DFT (LDA) run on (010)-oriented Ba3Au4 surface (space group Immm, orthorhombic), 11.7 Å thick film finished: theoretical bandgap energy = 0.00 eV
DFT-r2SCAN run on (11-20)-oriented In4N3As surface (space group P3m1, trigonal), 5.5 Å thick film finished: theoretical bandgap energy = 0.44 eV
SCAN+rVV10 run on Cs3H2F (space group Immm), (001) surface, 13.0 Å film finished: theoretical bandgap energy = 2.66 eV
DFT-PBEsol run on Mo2RuNi, (100) film, about 8 Å thick ({110} on the underlying tetragonal axes) finished: theoretical bandgap energy = 0.00 eV
HSE03 run on (110)-oriented Nb2WMo6 surface (space group C2/m, monoclinic), 8.4 Å thick film finished: theoretical bandgap energy = 0.00 eV
DFT-HSE06 run on TaMnGe (space group P-62m, hexagonal) finished: theoretical bandgap energy = 0.00 eV
DFT-PBEsol run on NbPt3, (100) film, about 9 Å thick finished: theoretical bandgap energy = 0.00 eV
DFT-HSE06 run on Ta2C (space group Pnma, orthorhombic) finished: theoretical bandgap energy = 0.00 eV [experiment: Ta2C (hexagonal): band gap = 0 eV (metallic, no gap)]
optB86b-vdW run on KLiZnTe2 (space group C2/m, monoclinic) finished: theoretical bandgap energy = 1.48 eV
DFT-r2SCAN run on In2PSb (space group I-42d) finished: theoretical bandgap energy = 0.42 eV
rVV10 run on Sn2InSbTe5 (space group Cmc21), sheet, 2 layers finished: theoretical bandgap energy = 0.73 eV
WC run on (100)-oriented SrPt2GaAl surface (space group I-4m2, tetragonal), 4.2 Å thick film finished: theoretical bandgap energy = 0.00 eV
DFT-HSE06 run on Rh2O3 (space group Pbcn) finished: theoretical bandgap energy = 2.54 eV [experiment: Rh2O3 (I, R-3c): band gap = 1.4 eV]
DFT-r2SCAN run on Sr2Mg2AgAu3Zn2 (space group C2, monoclinic) finished: theoretical bandgap energy = 0.00 eV
DFT-HSE06 run on (100)-oriented AuSn5Sb4 surface (space group I4/mmm, tetragonal), 6.4 Å thick film finished: theoretical bandgap energy = 0.00 eV
HISS run on Pt4S2Se3Te3 (space group Cm, monoclinic), atomically thin sheet, layer number N = 1 finished: theoretical bandgap energy = 0.78 eV
HSEsol run on MnNi2 (space group I41/amd, tetragonal) finished: theoretical bandgap energy = 0.00 eV
DFT-HSE06 run on Mg6Cd2Zn4Te9S3 (space group Pm, monoclinic) finished: theoretical bandgap energy = 1.26 eV
HSE03+SOC run on NiBi (space group Cmcm, orthorhombic) finished: theoretical bandgap energy = 0.00 eV [experiment: NiBi (B8_1, P63/mmc): band gap = 0 eV (a metal, no gap)]
DFT-PBEsol run on (100)-oriented PdZrSb2 surface (space group P4/nmm, tetragonal), 8.5 Å thick film finished: theoretical bandgap energy = 0.00 eV
DFT-HSE06 run on YB6 (space group Pm-3m, cubic) finished: theoretical bandgap energy = 0.00 eV
DFT (LDA) run on RuSn3Pb5 (space group Amm2, orthorhombic) finished: theoretical bandgap energy = 0.00 eV
DFT-HSE06 run on NbCo5 (space group Cmmm), (100) surface, 3.6 Å film finished: theoretical bandgap energy = 0.00 eV
SOGGA run on CaTaNO2 (space group I4/mcm), (100) surface, 5.4 Å film finished: theoretical bandgap energy = 2.41 eV [experiment: bulk CaTaNO2 (orthorhombic perovskite, Pnma): band gap = 2.4 eV (powder, diffuse reflectance)]